DFT results

- Nb8Tl (No. 139): PET-OMAD-S (machine-learned potential) mean atomic volume 18 A^3/atom
- CsLaS2 (R-3m), +0.8% biaxial strain in the (11-20) plane: PET-OMat-S (machine-learned potential) ΔE vs. the undeformed cell 0.970 meV/atom, direction-averaged in-plane stress σ_ip (positive for tension) 0.574 GPa
- B2 MgY (Pm-3m): HSE E_f -0.1 eV atom⁻¹; vs experiment: formation enthalpy -25.2 kJ/mol (powder)
- InAlPSb (No. 115), in the GaAlPSb lattice: GGA-PBEsol elastic modulus C33 113.3 GPa, elastic modulus C44 6.29 GPa, Poisson's ratio (Voigt–Reuss–Hill average) 0.429, speed of sound (longitudinal, polycrystalline) 4.705 km/s, v_t (polycrystal) 1.661 km/s, Debye temperature from elastic constants 193.9 K
- ScCrIr6 (No. 123), in the TiCrIr6 lattice: PBEsol+DMFT calculated band gap 0.0 eV
- Nb2C (No. 58): GGA-PBEsol DOS near E_F (about ±0.2 eV) 0.454 states/eV per atom
- Cd6S3Se2Te (R3m): r²SCAN electron effective mass m* 0.11 m0
- HfOSe (No. 129), under biaxial strain of -0.75% in the (110) plane: HLE17 calculated band gap 1.3 eV